D022 NbPd3 (I4/mmm) | rMGGAC | D(E) averaged from about 0.4 eV below to about 0.4 eV above EF 0.491 states/eV per atom
Mg2CdZnTe4 (I-42m) | SOGGA | calculated widest DOS gap near the Fermi level EF 1.437 eV | calculated HOMO-LUMO gap 1.437 eV
Ru₂WSi (P4/mmm) | MACE-MPA-0 (machine-learned potential) (remark: without LO-TO splitting) | highest phonon wavenumber at q = 0 (without LO–TO splitting) 281 cm^-1
Ta₂O₅ (Cmmm), magnesium incorporated on the tantalum sublattice (Mg_Ta), 1/8 substitution | GGA-PBEsol (remark: doubtful: the moment doesn't fit the electron count, so bands are partly filled on this k-mesh) | calculated widest DOS gap near the Fermi level EF 2.193 eV | calculated HOMO-LUMO gap 0.000 eV; vs experiment: undoped Ta2O5 (Amm2): band gap 4.0 eV (powder, diffuse reflectance)
Nb₂AlTiC₄ (C2/m), (0 1 0) surface, slab thickness = 6.2 Å | HSE12s (remark: doubtful: it includes the strain energy of another functional's geometry) | surface energy γ 3.4 J/m²
SiC₂N₄ (Pn-3m), tungsten incorporated on the silicon sublattice (W_Si), 1/8 substitution | GGA-PBEsol (remark: doubtful) | maximum site-projected spin moment 0.641 μ_B
In₂NAs (Pmc2₁), (1 1 0) surface, slab thickness = 16.9 Å | HSE (remark: doubtful: it includes the strain energy of another functional's geometry) | surface energy γ 0.5 J/m²
InZn₂Sb₂ (P-3m1), (11-20) surface, slab thickness = 8.6 Å | r2SCAN+SOC (remark: doubtful: it includes the strain energy of another functional's geometry) | surface energy γ 0.4 J/m²
Pd₆MgLiSr₆ (C2/m) | HSE | D(E) averaged from about 0.4 eV below to about 0.4 eV above EF 0.349 states/eV per atom | formation energy referenced to the Cmcm phases of Sr₃MgPd₃ and Sr₃LiPd₃ -1.763 meV per atom
Ba2HfOS3 (Immm), As substituting for S (next to 1 Hf), 1 in 15 | GGA-PBEsol | total magnetization of the cell 1 μ_B | maximum site-projected spin moment 0.467 μ_B
WTaS₃Te (Cm) | mBEEF | calculated band gap 0.0 eV
Fr2NaAsBr6 (Fm-3m), Ti substituting for As, 1 in 4 | GGA-PBEsol (remark: doubtful: the run may have ended in a false, metastable or unconverged electronic or spin state) | substitution energy E_sub -3.0 eV
Al₂Fe₃Ge (P6₃/mmc), (10-10) surface, slab thickness = 4.2 Å | LDA (remark: doubtful: it includes the strain energy of another functional's geometry) | surface energy γ 2.2 J/m²
LaAgCu, (110) film, about 8 Å thick (on the ordered crystal's own axes) | HISS | D(E) averaged from about 0.2 eV below to about 0.2 eV above EF 0.559 states/eV per atom
Au₆NiPd (I4/mmm), (1 0 0) surface, slab thickness = 8.1 Å | HISS (remark: doubtful: it includes the strain energy of another functional's geometry) | surface energy γ 1.2 J/m²
MgAg2Sn (P4/mmm), neutral C interstitial, 32-atom cell | r²SCAN | maximum host-atom displacement 0.149 Å
AlCuPd₂ (Pmmm) | r²SCAN | a-axis length 3.019 Å | b-axis length 3.134 Å | cell length c 5.743 Å | ρ 9.269 g/cm3 | ⟨dNN⟩ 2.602 Å | mean separation ⟨d⟩ between palladium and its 12 closest neighbors 2.720 Å
ordered WS₁.₅Te₀.₅ (Cm), two-dimensional structure, number of layers: 3 | r2SCAN+D3(BJ) (remark: doubtful) | electron affinity χ 5.8 eV
corundum-type V₂O₃ (R-3c), (10-11) surface, slab thickness = 7.9 Å | vdW-DF-cx (remark: doubtful) | workfunction 4.2 eV; vs experiment: V2O3 (R-3c): work function 4.9 eV (photoemission spectroscopy)
PtRhSr₄ (C2/c) | GGA-PBEsol | D(E) averaged from about 0.4 eV below to about 0.4 eV above EF 0.462 states/eV per atom
Li₃ClI₂ (Imm2) | GGA-PBEsol | shear sound speed (polycrystalline) 1.373 km/s | Debye characteristic temperature from elastic data 152.5 K
MoSi₃C₄ (Cm) | r²SCAN | a-axis length 10.60 Å | b-axis length 3.058 Å | cell length c 5.518 Å | ρ 4.290 g/cm3 | ⟨dNN⟩ 1.892 Å | β angle of the conventional unit cell 98.87 °
Bi₂MgBaO₅ (Immm) | optPBE-vdW | effective mass of electrons 0.34 mₑ
Cu₂LaGeSi (I4mm), indium incorporated on the silicon sublattice (In_Si), 1/5 substitution | r²SCAN | D(E) averaged from about 0.4 eV below to about 0.4 eV above EF 0.306 states/eV per atom
Sr2TiPbO6 (P21/c) | r²SCAN | a-axis length 5.713 Å | b-axis length 5.740 Å | cell length c 9.884 Å
FeCsI₂Br (C2/m) | HISS (remark: doubtful: it relaxed to a cell whose proportions differ from the given one's by over 8%) | hole effective mass (harmonic mean over directions) 2.113 mₑ | maximum site-projected spin moment 3.671 μ_B
SnCa₃ (P6₃/mmc), (0001) surface, slab thickness = 11.1 Å | optB88-vdW | D(E) averaged from about 0.2 eV below to about 0.2 eV above EF 0.751 states/eV per atom
GdKTe₄ (P4/nbm), (1 0 0) surface, slab thickness = 6.7 Å | r²SCAN | electron affinity χ 4.1 eV
SnCl₂ (C2/m), two-dimensional structure, number of layers: 2 | HSE | effective mass of electrons 0.81 mₑ
Cu₇Pt₅ (P3m1), lithium incorporated on the copper sublattice (Li_Cu) (site 6 of 7), 14.3% Li doping | r²SCAN | a-axis length 2.683 Å | cell length c 25.70 Å | average bond length at the dopant site (12 nearest neighbors) 2.665 Å | relative change in mean atomic volume 0.140 %
Hf3RhCu2 (P4/mmm), (110) surface, 9.2 Å film | HSE12 | workfunction 4.0 eV
Ti₅C₂N₃ (Immm) | r²SCAN | incompressibility 283 GPa